* Si2GeN4 (space group P21/m): PET-MAD-S 1.6 (machine-learned potential) enthalpy of formation -0.93 eV/atom
* C2SiN4 (space group Imma): PBE (remark: doubtful: it includes the strain energy of another functional's geometry) enthalpy of formation 0.77 eV/atom
* Ba2SnPbO6 (space group P4/mmm): PBE+D3 enthalpy of formation -2.01 eV/atom
* Mg2Cd2CaZnS6 (space group Cm): LDA (remark: doubtful: it includes the strain energy of another functional's geometry) enthalpy of formation -1.17 eV/atom
* NbVCo3Cu3 (space group P-4m2): SevenNet-l3i5 (machine-learned potential) enthalpy of formation 0.03 eV/atom
* orthorhombic perovskite potassium niobate: PBE enthalpy of formation -2.52 eV/atom [experimental value: formation enthalpy = -2.769 eV/atom (orthorhombic perovskite, powder, 298 K, oxide melt solution calorimetry with thermochemical cycle)]
* Hg2Cd2S3Se (space group P3m1): PET-OMat-S (machine-learned potential) enthalpy of formation -0.38 eV/atom
* In4Al2B2Sb3As5 (space group P1): PET-OMAD-S+D3(BJ) (machine-learned potential) enthalpy of formation 0.09 eV/atom
* Hf3ZrO8 (space group Amm2): PBEsol enthalpy of formation -3.62 eV/atom
* BaAl2ZrO6 (space group P4/mmm): PBE (remark: doubtful: it includes the strain energy of another functional's geometry) enthalpy of formation -2.80 eV/atom
* Hf3Zr3C4 (space group P3m1): r²SCAN enthalpy of formation -0.89 eV/atom
* Sn4S5Se3 (space group Cm), Cm site ordering, fraction of unlike pairs = 50%: r²SCAN (remark: doubtful: it includes the strain energy of another functional's geometry) enthalpy of formation -0.45 eV/atom
* TaW (space group Pm-3m): r²SCAN (remark: doubtful: it includes the strain energy of another functional's geometry) enthalpy of formation -0.09 eV/atom
* SnPt2S6, nanosheet: r²SCAN enthalpy of formation -0.48 eV/atom
* AuPO2 (space group R-3m): PW91 enthalpy of formation -0.36 eV/atom
* TaSiC2 (space group P3m1): MACE-MPA-0 (machine-learned potential) enthalpy of formation 0.33 eV/atom